{"compound": "cubic NaUF6", "space_group": "Fm-3m, no. 225", "method": "r²SCAN+rVV10", "volume [Å³/atom]": 20.2}
{"compound": "orthorhombic Ni5Al3", "space_group": "Cmmm, no. 65", "method": "DFT (r2SCAN)", "volume [Å³/atom]": 11.3}
{"compound": "monoclinic BiTa3O9", "space_group": "P21/m, no. 11", "method": "DFT (r2SCAN)", "volume [Å³/atom]": 12.9}
{"compound": "triclinic Mg8Hg3MoS12", "space_group": "P1, no. 1", "method": "DFT (r2SCAN)", "volume [Å³/atom]": 23.4}
{"compound": "orthorhombic WIr2Zn", "space_group": "Pmm2, no. 25", "method": "DFT (r2SCAN)", "volume [Å³/atom]": 14.5}
{"compound": "tetragonal SrIn6", "space_group": "P4/nbm, no. 125", "method": "r²SCAN+rVV10", "volume [Å³/atom]": 27.7}
{"compound": "sarcopside ferrous phosphate", "measured": "volume = 11.48 Å³/atom (10 K, diffraction)", "method": "r²SCAN+U", "volume [Å³/atom]": 11.7}
{"compound": "monoclinic Ba2GeSe4", "space_group": "P21/m, no. 11", "measured": "volume = 30.72 Å³/atom (diffraction)", "method": "r²SCAN+rVV10", "volume [Å³/atom]": 30.8}
{"compound": "tetragonal Sc2ZnGe2", "space_group": "P4/mbm, no. 127", "method": "DFT (r2SCAN)", "volume [Å³/atom]": 18.1}
{"compound": "orthorhombic BaCa2Pd", "space_group": "Cmcm, no. 63", "method": "r²SCAN+rVV10", "volume [Å³/atom]": 35.4}
{"compound": "orthorhombic Ba5Sb4", "space_group": "Cmce, no. 64", "method": "r²SCAN+rVV10", "volume [Å³/atom]": 40.7}
{"compound": "orthorhombic Ho4O4S3", "space_group": "Amm2, no. 38", "method": "r²SCAN+rVV10", "volume [Å³/atom]": 16.4}
{"compound": "orthorhombic CaPd5P2", "space_group": "Immm, no. 71", "method": "DFT (r2SCAN)", "volume [Å³/atom]": 16.4}
{"compound": "tetragonal PrPdSb2", "space_group": "P4/nmm, no. 129", "measured": "volume = 24.59 Å³/atom (diffraction)", "method": "DFT (r2SCAN)", "volume [Å³/atom]": 25.3}
{"compound": "low-pressure magnesium boron nitride", "measured": "volume = 12.46 Å³/atom (diffraction)", "method": "r²SCAN0", "volume [Å³/atom]": 12.2}
{"compound": "triclinic Y8Sc24N32Br", "space_group": "P1, no. 1", "system": "no spin", "method": "DFT (r2SCAN)", "volume [Å³/atom]": 12.4}
{"compound": "UNiZn", "space_group": "P-62m", "method": "DFT (r2SCAN)", "volume [Å³/atom]": 16.9}
{"compound": "monoclinic AgAu4Sn", "space_group": "C2, no. 5", "method": "DFT (r2SCAN)", "volume [Å³/atom]": 18.4}
{"compound": "tetragonal AgMgGaTe3", "space_group": "P-4, no. 81", "method": "HSE06+D3", "volume [Å³/atom]": 30.1}
{"compound": "chalcopyrite cadmium silicon arsenide", "space_group": "I-42d, no. 122", "method": "HSE06+D3", "volume [Å³/atom]": 23.0}
{"compound": "orthorhombic CdInSbTe", "space_group": "Pmn21, no. 31", "method": "r²SCAN+rVV10", "volume [Å³/atom]": 34.7}
{"compound": "B3 beryllium sulfide", "method": "r²SCAN+rVV10", "volume [Å³/atom]": 14.3}
{"compound": "cubic BiCd24Be7Se32", "space_group": "P-43m, no. 215", "method": "r²SCAN+rVV10", "volume [Å³/atom]": 25.8}
{"compound": "rhombohedral HgCdTeS", "space_group": "R3m, no. 160", "method": "r²SCAN+rVV10", "volume [Å³/atom]": 29.7}